crystal & symmetry & case & theory & remark & theoretical band gap [eV] & measured \\
\hline
Pb$_{4}$CdS$_{5}$(001) & I4/m, #87 & 8.8 Å slab & DFT (PBEsol) & - & 1.14 & - \\
GaAlBAs3 & Imm2 & (100) surface, 7.5 Å film & hybrid DFT (HSE06) & - & 0.77 & - \\
MgScCu$_{2}$Ga$_{2}$(11$\bar{2}$0) & P$\bar{3}$m1, #164 & 10.6 Å slab & vdW-DF3-opt1 & - & 0.00 & - \\
BaCu2Sb2Se6 & P-1 & (010) surface, 13.6 Å film & hybrid DFT (HSE06) & - & 1.23 & - \\
Zr$_{4}$N(110) & Cmce, #64 & 11.1 Å slab & DFT (r2SCAN) & - & 0.00 & - \\
ordered Zr$_{0.5}$Ti$_{0.5}$NiGe(11$\bar{2}$0) & R3m, #160 & 8.1 Å slab & DFT (LDA) & - & 0.00 & - \\
CsScMnBr$_{6}$(11$\bar{2}$0) & P312, #149 & 6.8 Å slab & PBEsol+DMFT & - & 3.22 & - \\
ordered Sr$_{0.5}$Ca$_{0.5}$WO$_{4}$ & P2, #3 & - & hybrid DFT (HSE06) & - & 4.76 & - \\
NiAgZn4 & C2/m & (100) surface, 12.9 Å film & hybrid DFT (HSE06) & - & 0.00 & - \\
CaFePN(100) & P4/nmm, #129 & 3.6 Å slab & DFT (r2SCAN) & - & 0.00 & - \\
D022 VAl3 & I4/mmm & - & MS-B86bl & - & 0.00 & - \\
ordered Sn$_{0.25}$Ge$_{0.75}$Se$_{0.125}$S$_{0.375}$Te$_{0.5}$ & Pm, #6 & - & hybrid DFT (HSE06) & - & 0.49 & - \\
Cs$_{2}$YbBr$_{3}$Cl & Immm, #71 & - & DD-r²SCANH & 4f levels left out & 7.44 & - \\
Rb2TeCl2Br4 & I4/m & (101) surface, 12.2 Å film & SCAN+rVV10 & - & 2.44 & - \\
UAl3 & Pm-3m & - & hybrid DFT (HSE06) & not the ground state & 0.00 & band gap = 0 eV (a metal, no gap) \\
PdZn$_{3}$ & I4/mmm, #139 & - & hybrid DFT (HSE06) & - & 0.00 & - \\
CsMgBi & P4/nmm, #129 & - & DFT (PBEsol) & - & 0.55 & - \\
Fe3Al & - & (10-10) film, about 9 Å thick ({10-10} on the underlying hexagonal axes), with Ru for the outermost Fe & MS-B86bl & - & 0.00 & - \\
perovskite CdSnO$_{3}$(100) & - & 8.4 Å slab & DFT (r2SCAN) & - & 1.44 & bulk CdSnO3 (Pnma): optical gap = 3.0 eV (at an unstated temperature) \\
MgTaGe & - & (001)-oriented slab, thickness t ≈ 14 Å (ordered-cell indices) & DFT (PBEsol) & - & 0.00 & - \\
TiNi2Sn & Fm-3m & (110) surface, 8.5 Å film & DFT (r2SCAN) & - & 0.00 & bulk TiNi2Sn (Heusler, Fm-3m): band gap = 0 eV (a metal, no gap) \\
Pb$_{3}$SnS$_{2}$Se$_{2}$ & C2/m, #12 & - & TPSSh & - & 0.45 & - \\
MnPd6Sb & P4/mmm & - & DFT (r2SCAN) & - & 0.00 & - \\
Mg$_{3}$La(0001) & P6$_{3}$/mmc, #194 & 7.9 Å slab & hybrid DFT (HSE06) & - & 0.00 & bulk Mg3La (Fm-3m): band gap = 0 eV (a metal, no gap) \\
MgLa3Al2 & P4/mmm & (110) surface, 7.9 Å film & hybrid DFT (HSE06) & - & 0.00 & - \\
SrLa$_{2}$Cu$_{6}$ & - & (10$\bar{1}$0)-oriented slab, thickness ≈ 13 Å, indexed as {11-20} in the underlying hexagonal cell, Ag substituted for the outermost Cu & HISS & - & 0.00 & - \\
chalcopyrite CuInSe$_{2}$ & I$\bar{4}$2d, #122 & - & hybrid DFT (HSE06) & - & 0.84 & band gap = 1.04 eV (chalcopyrite) \\
MoW6Al & C2/m & - & HISS & - & 0.00 & - \\
β-RbCO$_{2}$(010) & - & 22.6 Å slab & hybrid DFT (HSE06) & - & 0.00 & - \\
KNa2VO4 & - & (100) film, about 14 Å thick (on the ordered crystal's own axes), with Se for the outermost O & DFT (r2SCAN) & - & 1.92 & - \\
Ti$_{2}$ZnO(001) & Cmcm, #63 & 4.1 Å slab & DFT (r2SCAN) & - & 0.00 & - \\
In$_{2}$Ti$_{2}$O$_{7}$ & C2/m, #12 & - & PBEsol+DMFT & - & 4.72 & - \\